Calculations on C<sub>26</sub>H<sub>16</sub> (space group No. 2) (at 2 GPa) with r2SCAN+D3(BJ) yield a cell parameter a of 6.308 Å, a unit-cell edge length b of 6.825 Å, a c-axis length of 15.73 Å, a volumetric mass density of 1.628 g cm⁻³, a mean nearest-neighbour distance of 1.157 Å and a shortest C–neighbor distance in the first coordination shell of 1.081 Å. Measurements on C26H16 (P-1) find a = 6.292, b = 7.673, c = 16.424 Å (single crystal, 123 K, single-crystal X-ray diffraction, on the paper's own axes).
With r2SCAN+D3(BJ), we obtain for In2 S2 Te1 (space group No. 160) a cell parameter a of 3.913 Å, a c-axis length of 28.50 Å, a volumetric mass density of 5.555 g cm⁻³, a mean nearest-neighbour distance of 2.713 Å, a shortest Te–neighbor distance in the first coordination shell of 2.824 Å and a longest Te–X distance (X = first-shell neighbor) of 2.824 Å.
Calculations on CeN (space group Fm-3m) (+1% biaxial strain in the (111) plane) with DFT-r2SCAN yield a cell parameter a of 5.056 Å, a volumetric mass density of 7.923 g cm⁻³, a mean nearest-neighbour distance of 2.528 Å, a shortest N–neighbor distance in the first coordination shell of 2.528 Å, a longest N–X distance (X = first-shell neighbor) of 2.528 Å and a strain along the (111) plane normal of -0.817 %. When unstrained CeN (B1, Fm-3m) is measured, the density is 8.08 g/cm³. When unstrained CeN (NaCl type, Fm-3m) is measured, a = 5.01 Å (structure type probable).
With DFT-r2SCAN, we obtain for Ge1 La4 Mg3 (space group No. 123) a cell parameter a of 3.991 Å, a c-axis length of 15.12 Å, a volumetric mass density of 4.834 g cm⁻³, a mean nearest-neighbour distance of 3.306 Å, a shortest Mg–neighbor distance in the first coordination shell of 3.418 Å and a longest Mg–X distance (X = first-shell neighbor) of 3.991 Å.